DFT results

Formula	Symmetry	Method	Result	lab value
inverse spinel CoFe2O4	Imma, #74	r2SCAN+U	mean atomic volume 11 Å^3/atom	-
body-centered cubic K	-	PBE0	mean atomic volume 76 Å^3/atom	volume = 75.62 Å³/atom (diffraction)
α-AgGaO2	R-3m, #166	PBE0	shear modulus of a randomly oriented polycrystal 48.4 GPa; orientation-averaged Young's modulus 132 GPa; isotropic Poisson's ratio 0.360; c11 254 GPa; c12 92.7 GPa; c13 76.9 GPa	-
Hf2SnC MAX phase	-	optB88-vdW	c33 254 GPa; c44 95.9 GPa; c66 86.6 GPa	-